| crystal | space group | theory | remark | E<sub>form</sub> [eV atom⁻¹] | experiment |
|---|---|---|---|---|---|
| SrCaIr4Ge4 | Cmmm | DFT (r2SCAN) | - | -0.72 | - |
| WNb3Si3Ge | Pm | BEEF-vdW | doubtful: it includes the strain energy of another functional's geometry | -0.20 | - |
| Cd<sub>5</sub>S<sub>4</sub>Se | Imm2, No. 44 | N12 | doubtful: it includes the strain energy of another functional's geometry | -0.55 | - |
| Fe<sub>3</sub>PtPd<sub>2</sub> | Cmmm, No. 65 | DFT (PBEsol) | - | -0.09 | - |
| In<sub>2</sub>Ga<sub>2</sub>AlAs<sub>5</sub> | Imm2, No. 44 | hybrid DFT (HSE06) | - | -0.44 | - |
| ZrNi<sub>4</sub>Au | F-43m, No. 216 | DFT (r2SCAN) | - | -0.43 | - |
| Tl<sub>2</sub>Sn<sub>2</sub>S<sub>3</sub> | C2/m, No. 12 | mBEEF | doubtful: it includes the strain energy of another functional's geometry | -0.38 | - |
| HfTiO<sub>4</sub> (hafnium titanate) | Pmn2<sub>1</sub>, No. 31 | SCAN+rVV10 | doubtful: it includes the strain energy of another functional's geometry | -3.66 | HfTiO4 (orthorhombic alpha-PbO2 type, disordered, Pbcn): formation enthalpy -2034 kJ/mol (powder, 298 K, oxide-melt solution calorimetry with tabulated oxide enthalpies) |
| La<sub>8</sub>Se<sub>11</sub>S | Pm, No. 6 | MACE-MPA-0+D3(BJ) (machine-learned potential) | - | -2.14 | - |
| Ag<sub>2</sub>SiTe<sub>3</sub> | P2<sub>1</sub>/c, No. 14 | DFT (r2SCAN) | - | -0.10 | - |
| Li<sub>3</sub>SbS<sub>3</sub>Te | R3m, No. 160 | hybrid DFT (HSE06) | doubtful: it includes the strain energy of another functional's geometry | -0.82 | - |
| AlGa<sub>3</sub>N<sub>2</sub>P<sub>2</sub> | P3m1, No. 156 | DFT-LDA | - | -0.48 | - |